First-principles data

With HSE06@PBE, we obtain for a thin (110)-oriented layer of indium antimonide (InSb) (about 9 Å thick, with As for the outermost Sb) a CBM depth below vacuum of 3.88 eV.
With HSE06@PBE, we obtain for Ga4As3P (space group P-43m) a theoretical max. energy gap near EF of 1.209 eV and a theoretical HOMO-LUMO energy gap ΔEHL of 1.209 eV. Experiment gives Ga4As3P (alloy, F-43m) a band gap of 1.72 eV (film, photoluminescence).
Calculations on trigonal TlBaSiH (space group P3m1) with HSE06@PBE (remark: doubtful: the step to a band edge, which was taken from another method's bands, may not hold here) yield a theoretical bandgap energy of 0.48 eV.
Calculations on the (010) surface of TaNbP2 (space group Pc) (14.1 Å film) with PBEsol yield a surface energy of 2.64 J/m².
Calculations on orthorhombic NiPtGeSi (space group Pmc21) with PW91 (remark: doubtful: it includes the strain energy of another functional's geometry) yield a ΔHf of -0.43 eV atom⁻¹.
Calculations on a 2D slab of brucite H2MgO2 (1 layer) with HSE06@PBE yield a valence band maximum below the vacuum level of 5.92 eV.
Calculations on rhombohedral PtTe (space group R-3m) with SevenNet-l3i5 (machine-learned potential) yield a cell volume per atom of 23.7 Å³ per atom. As measured, it has a volume of 22.65 Å³/atom (diffraction).
Calculations on a (010) slab of monoclinic Ga6NbTa (space group C2/m) (9.6 Å film) with PBE yield a surface energy of 1.43 J/m².
Calculations on a cadmium atom occupying an aluminum lattice site in delafossite cuprous aluminate (space group R-3m) (1 in 7) with HSE06 yield a theoretical max. energy gap near EF of 2.493 eV, a theoretical HOMO-LUMO energy gap ΔEHL of 0.000 eV, a net spin magnetic moment per cell of 1 μB and a maximum spin magnetic moment on a single atom of 0.181 μB.
Calculations on an antimony atom occupying a lead lattice site (site 4 of 4) in monoclinic Pb8S7Se (space group P2/m) (6.25% Sb) with r2SCAN yield a lattice parameter a of 7.323 angstrom, a b-axis length of 4.265 angstrom, a unit-cell edge length c of 14.08 angstrom, a ⟨d⟩ from the doped site to its 6 NNs of 2.897 angstrom and a ΔV_atom/V_atom of 0.246 %.
Calculations on a neutral missing yttrium atom in cubic Th3Y (space group Pm-3m) (32-atom cell, Th-rich) with r2SCAN (remark: doubtful) yield a ΔEf of 2.13 eV.
Calculations on trigonal W2SSe3 (space group P3m1) with r2SCAN0 yield a theoretical max. energy gap near EF of 2.293 eV and a theoretical HOMO-LUMO energy gap ΔEHL of 2.293 eV.